Mg-Cd-Sc-Ag compound MgCdSc3Ag (I4/mmm, no. 139)
functional: HSE06
calculated band gap: 0.00 eV

Zr-Mn-Pt compound ZrMnPt2 (P4/mmm, no. 123)
functional: MS2
net magnetic moment: 0.73 μB/atom

ε-Cu3Sn (Pmmn), +1.2% uniaxial strain along [010]
functional: PBEsol
volume: 13.9 Å³/atom
lab value: unstrained Cu3Sn (Pmmn): volume 14.05 Å³/atom (diffraction)

Rh5NiAl6 (Cmmm)
functional: PBEsol
bulk modulus: 204 GPa

Np-Al-Ga compound NpAlGa (P6/mmm, no. 191), ordered, space group P6/mmm, 20% unlike pairs
functional: HISS
net magnetic moment: 1.37 μB/atom

UFe3B2 (P6/mmm)
functional: M06-SX
calculated band gap: 0.00 eV

Ba3Nb2SnO9 (barium niobium tin oxide) (P-3m1, no. 164)
functional: PBEsol
volume: 13.7 Å³/atom

chalcopyrite MgSiAs2, +0.75% shear, axes [100] and [001]
functional: TASK
median energy of the optical transitions: 5.468 eV

Sr-Pd-Cu compound SrPdCu4 (P-6m2, no. 187), under biaxial strain of -0.75% in the (0001) plane
functional: N12
remark: doubtful: the k-mesh, or the interpolation on it, may be too coarse
density of states within about 0.2 eV of the Fermi level: 0.287 states/eV per atom

YMn2C2 (I4/mmm), no spin
functional: PBEsol
density of states within about 0.4 eV of the Fermi level: 0.894 states/eV per atom
energy relative to the ferromagnetic start: 10.06 meV per Mn atom

S1 Se5 W3 (Cm, no. 8)
functional: r2SCAN+D3(BJ)
volume: 20.2 Å³/atom

Co7 Ge1 Si6 (P4/mmm, no. 123)
functional: r2SCAN
remark: doubtful: it includes the strain energy of another functional's geometry
formation energy: -0.29 eV/atom

Ca1 O5 Sr1 Te1 (Cm, no. 8)
functional: PBEsol
elastic Debye temperature: 309.9 K

Fe-Co-Pd-Ni compound Fe2CoPdNi4 (P4/mmm, no. 123)
functional: HSE06
net magnetic moment: 1.47 μB/atom

PtNi2CuAl4 (P4mm)
functional: MACE-MPA-0 (machine-learned potential)
elastic constant C44: 90.52 GPa
Poisson's ratio (Hill average): 0.367
longitudinal speed of sound in a polycrystal: 5.478 km/s
transverse speed of sound in a polycrystal: 2.513 km/s
elastic Debye temperature: 359.8 K

Ca2TaIr4Si3 (calcium tantalum iridium silicide) (P-4m2, no. 115)
functional: HSE06
calculated band gap: 0.00 eV

Ag2CeN2 (silver cerium nitride) (P-3m1, no. 164), under biaxial strain of +1.2% in the (0001) plane
functional: HSE06
remark: doubtful
calculated smallest direct gap: 1.038 eV

Ge1 Li2 Se3 (Cm, no. 8)
functional: PBEsol
remark: doubtful: the gap is so narrow that the bands may be crossed or inverted
calculated band gap: 0.02 eV

Al2 Ga4 N5 P1 (Cm, no. 8), pressurized to 6 GPa
functional: SevenNet-l3i5 (machine-learned potential)
volume: 12.1 Å³/atom

C1 Cr2 La2 Si2 (I4/mmm, no. 139)
functional: LDA
remark: without LO-TO splitting
highest zone-center phonon frequency: 579 cm-1

Co-Pt-Al compound Co2PtAl4 (Imm2, no. 44)
functional: PBEsol
volume: 13.2 Å³/atom

F1 Mn1 Se5 (P1, no. 1)
functional: rev-vdW-DF2
volume: 23.7 Å³/atom

Mn-Al compound MnAl4 (I4/m, no. 87)
functional: PET-OMat-S (machine-learned potential)
remark: without LO-TO splitting
highest zone-center phonon frequency: 377 cm-1

Ga2 In2 P1 Sb3 (R-3m, no. 166)
functional: PBEsol
formation energy: 0.00 eV/atom

Fe-Co-Pt-Ni compound Fe6Co2Pt3Ni (Amm2, no. 38)
functional: WC
remark: doubtful: it includes the strain energy of another functional's geometry
formation energy: -0.10 eV/atom

CdZrN2 (cadmium zirconium nitride) (P3m1, no. 156)
functional: PBEsol
lowest optical phonon at the zone centre (negative if imaginary): 72.23 cm⁻¹

InGaTe2 (indium gallium telluride) (I222, no. 23), pressurized to 0.5 GPa
functional: r2SCAN+rVV10
calculated band gap: 0.00 eV

Pd-Co-Sn compound PdCo2Sn4 (R-3m, no. 166)
functional: PET-OMat-S (machine-learned potential)
lowest optical phonon at the zone centre (negative if imaginary): 83.16 cm⁻¹

Cl1 Te1 Y1, isolated sheet
functional: LDA
remark: doubtful
ionization energy: 6.06 eV

Mn-Pd-Al compound Mn4PdAl5 (P4/mmm, no. 123)
functional: PBEsol
volume: 13.0 Å³/atom

Sr-Au-Zn compound SrAu5Zn (I-4m2, no. 119)
functional: PBEsol
remark: doubtful: two programs disagree under PBEsol
refractive index at 193 nm: 1.081

Hg2 Pb6 S1 Se6 Te1 (I4mm, no. 107)
functional: MS-B86bl
density of states within about 0.4 eV of the Fermi level: 0.238 states/eV per atom